Formula  Symmetry  Case  Theory  Remark  Result  measured
Mg2SnSiN4  I-42m  -3% uniaxial strain along [100]  GGA-PBEsol  -  strain energy per atom 3.199 meV atom⁻¹; σ$_{uniaxial}$ (tensile > 0) -2.651 GPa  -
BeZn$_{2}$Te$_{3}$  P3m1, trigonal  -  rev-vdW-DF2  -  computed min. direct gap 1.583 eV  -
TiNiCo$_{5}$  P4/mmm, tetragonal  -  BEEF-vdW  -  total magnetic moment per atom 1.08 Bohr magnetons per atom  -
Fe$_{3}$InAl$_{2}$  P4/mmm, tetragonal  -  PET-OMat-S (machine-learned potential)  -  compression modulus 108 GPa  -
Ba4As2BrI  R-3m  -  GGA-PBEsol  -  stiffness matrix element C33 36.31 GPa; stiffness matrix element C44 17.74 GPa; Poisson's ratio (Hill) 0.267; polycrystalline P-wave velocity 3.121 km s⁻¹; speed of sound (shear waves, polycrystal) 1.760 km s⁻¹; θ$_{D}$ from the mean sound velocity 172.5 K  -
Zr$_{2}$CS MAX phase  P6$_{3}$/mmc, hexagonal  -  r²SCAN  -  room-temperature resistivity 16.0 uOhm cm  resistivity 176 μΩ cm (211 MAX phase, hexagonal, ceramic, 99.2% dense, 293.15 K, four-probe)
ZnMoN$_{2}$  P6$_{3}$/mmc, hexagonal  (10-10)-plane biaxial strain: -1.5%  HSE  -  lowest Γ-point phonon frequency excluding acoustic modes (imaginary reported as negative) 84.85 cm⁻¹  -
MgY$_{2}$Ni$_{2}$  Immm, orthorhombic  under 1.5 GPa pressure  r²SCAN  -  average DOS within approximately ±0.2 eV of the Fermi level 0.707 states/eV per atom  -
Ag$_{2}$HgSiSe$_{3}$Te  Cm, monoclinic  (001)-plane biaxial strain: +1.5%  HSE  -  computed min. direct gap 0.799 eV; strain energy per atom 1.787 meV atom⁻¹; avg. in-plane stress (+ = tension) 0.699 GPa  -
Co$_{2}$CuSi$_{2}$  P4/mbm, tetragonal  -  DFT-LDA  -  computed energy band gap 0.00 eV  -
Si5C2Ge3  Cm  -  PET-OMat-S (machine-learned potential)  -  compression modulus 105 GPa  -
PtNiCu$_{2}$  I4/mmm, tetragonal  -  HSE  -  average DOS within approximately ±0.2 eV of the Fermi level 0.435 states/eV per atom  -
Cr3Si-type Nb$_{3}$Sb  -  under 8 GPa pressure  r²SCAN  -  lattice parameter a 5.207 Å; mass per unit volume 9.420 g/cm3; mean nearest-neighbour distance 2.680 Å; shortest bond length from Nb to its first coordination sphere 2.604 Å; distance from niobium to the furthest atom in its first coordination sphere 3.189 Å; relative volume variation -3.970 %  Nb3Sb (A15, Pm-3n) at ambient pressure: a = 5.262 Å; Nb3Sb (β-W, Pm-3n) at ambient pressure: density 9.126 g/cm³
Ba$_{3}$SrNb$_{2}$O$_{9}$  P-3m1, trigonal  ε_[11-20] = +2%, uniaxial  MACE-MPA-0 (machine-learned potential)  -  strain energy per atom 2.616 meV atom⁻¹; σ$_{uniaxial}$ (tensile > 0) 2.531 GPa  -
ordered ZnS$_{0.75}$Te$_{0.25}$  I-42m, tetragonal  -  r²SCAN  -  formation enthalpy -0.85 eV/atom  -
Ba5Sb2OSe  P4/mmm  -  WC  -  computed energy band gap 0.51 eV  -
CoCuIn$_{2}$  Imm2, orthorhombic  -  HSE  doubtful: the cell isn't fully relaxed  formation enthalpy 0.05 eV/atom  -
Cu$_{3}$VS$_{3}$Te  R3m, rhombohedral  -  optB88-vdW  -  computed min. direct gap 1.196 eV  -
L10 NiPd  -  -  r²SCAN  doubtful  volume 12.9 Å^3/atom  -
InAg2Bi  Pmmn  -  HSE  -  average DOS within approximately ±0.2 eV of the Fermi level 0.336 states/eV per atom  -
AgInTe2  R3m  -  r²SCAN  doubtful; metallic, and in good metals electrons carry most of the heat; the lattice part leaves out scattering by electrons, so may be too high  c-axis lattice thermal conductivity at 300 K 0.845 W m⁻¹ K⁻¹  AgInTe2 (chalcopyrite, I-42d): thermal conductivity 0.015 W/(cm K)
CoGaGe  F-43m, cubic  -  PET-OMAD-S (machine-learned potential)  without LO-TO splitting  ω$_{max}$(Γ) 223 cm⁻¹  -
Ti3O  Cmmm  -  HSE  -  computed energy band gap 0.00 eV  -
Sr$_{2}$La$_{2}$Ag$_{2}$Se$_{5}$S  C2/m, monoclinic  -  HSE  -  computed energy band gap 1.85 eV  -